DFT results

- orthorhombic Zr$_{2}$NiAu (Pmc2$_{1}$): r2SCAN volume 18.6 Å3/atom
- orthorhombic Ta$_{3}$W$_{2}$Mo$_{3}$ (Pmmm): MACE-MPA-0 (machine-learned potential) volume 16.6 Å3/atom
- beta-HgS (F-43m), -1.2% uniaxial strain along [111]: Stillinger-Weber (force field) volume 25.0 Å3/atom; vs observed: unstrained HgS (F-43m): volume = 25.05 Å³/atom (diffraction)
- trigonal Li$_{2}$MgNi$_{3}$H$_{9}$ (P$\bar{3}$m1), (0001) plane strained biaxially by +3%: r2SCAN volume 7.1 Å3/atom
- monoclinic IrPt$_{2}$Si$_{4}$ (C2/m): PET-OMAD-S (machine-learned potential) volume 15.2 Å3/atom
- rhombohedral HfSnPtSe$_{6}$ (R3), at 2 GPa: rev-vdW-DF2 volume 23.3 Å3/atom
- rhombohedral PbGe$_{3}$Te$_{4}$ (R3m): MS2 volume 28.4 Å3/atom
- CrB-type ScSi, (100) plane strained biaxially by +3%: WC volume 18.4 Å3/atom
- tetragonal PtPd$_{2}$Tl (P4/mmm), (001) plane strained biaxially by +1.6%: PBEsol volume 16.3 Å3/atom
- tetragonal BaAg$_{2}$SiSe$_{4}$ (I$\bar{4}$2m): PBEsol volume 25.4 Å3/atom
- hexagonal Mn$_{4}$AgC$_{2}$As (P$\bar{6}$m2): r2SCAN volume 11.9 Å3/atom
- RhPdIn2 (P4/mmm), P4/mmm order with 67% unlike pairs: MACE-MPA-0 (machine-learned potential) (remark: doubtful: it relaxed to a cell whose proportions differ from the given one's by over 8%) volume 17.4 Å3/atom
- SrNi2Ge2 (I4/mmm): MACE-MPA-0 (machine-learned potential) volume 18.1 Å3/atom
- orthorhombic Co$_{2}$S (Cmcm): vdW-DF2 volume 15.5 Å3/atom
- Fe6C3N2 (R-3m), at 2 GPa: HSE06 volume 8.7 Å3/atom
- tetragonal Nb$_{5}$Se$_{4}$ (I4/m), ε_[100] = -0.75%, uniaxial: r2SCAN volume 18.9 Å3/atom
- NbCoNi2Si5 (Imm2): GFN1-xTB (tight binding) volume 15.0 Å3/atom
- rhombohedral CsKInBi (R3m), at 2 GPa: MACE-MPA-0+D3(BJ) (machine-learned potential) volume 37.9 Å3/atom
- triclinic Co$_{9}$AgCu$_{2}$ (P$\bar{1}$), (001) plane strained biaxially by -1%: MACE-MPA-0 (machine-learned potential) volume 11.6 Å3/atom
- tetragonal BaPbTa$_{2}$Se$_{6}$ (P4/mmm): MACE-MPA-0 (machine-learned potential) volume 26.0 Å3/atom
- PuSn3 (Pm-3m): LDA (remark: not the ground state) volume 23.5 Å3/atom; vs observed: volume = 24.81 Å³/atom (diffraction)
- monoclinic La$_{3}$Zn$_{2}$Ga$_{4}$ (C2/m): SevenNet-0 (machine-learned potential) volume 24.0 Å3/atom
- Ca8Pd5AuZn2 (Fmm2), Fmm2 order with 50% unlike pairs: SevenNet-l3i5 (machine-learned potential) volume 24.7 Å3/atom
- rhombohedral NiZrO$_{3}$ (R$\bar{3}$): r2SCAN volume 11.4 Å3/atom
- tetragonal Ce$_{2}$Se$_{2}$BrCl (P$\bar{4}$m2), ε_[001] = +1%, uniaxial: PET-OMat-S (machine-learned potential) volume 26.3 Å3/atom
- triclinic C$_{6}$H$_{8}$N$_{3}$O$_{5}$Re (P$\bar{1}$), at 2 GPa: r2SCAN+rVV10 volume 9.0 Å3/atom; vs observed: C6H8N3O5Re (P-1) at ambient pressure: volume = 10.56 Å³/atom (292 K, diffraction)
- cubic Pb$_{3}$WO$_{6}$ (Fm$\bar{3}$m), at 3 GPa: PET-MAD-S 1.6 (machine-learned potential) volume 15.4 Å3/atom
- orthorhombic Co$_{5}$Cu$_{2}$ (Immm): PET-OMat-S (machine-learned potential) volume 11.1 Å3/atom
- HfTi2O6 (C2/m): r2SCAN volume 11.5 Å3/atom
- orthorhombic Ba$_{2}$HfOS$_{3}$ (Immm), (001) plane strained biaxially by -0.5%: vdW-DF-cx volume 23.6 Å3/atom
- orthorhombic BiNbO$_{4}$ (Cmc2$_{1}$), ε_[010] = +1%, uniaxial: PBEsol volume 13.8 Å3/atom; vs observed: unstrained BiNbO4 (P-1): volume = 13.55 Å³/atom (diffraction)
- tetragonal Nb$_{2}$MnIr$_{2}$NiAl$_{2}$ (P$\bar{4}$m2): PET-OMat-S (machine-learned potential) volume 14.5 Å3/atom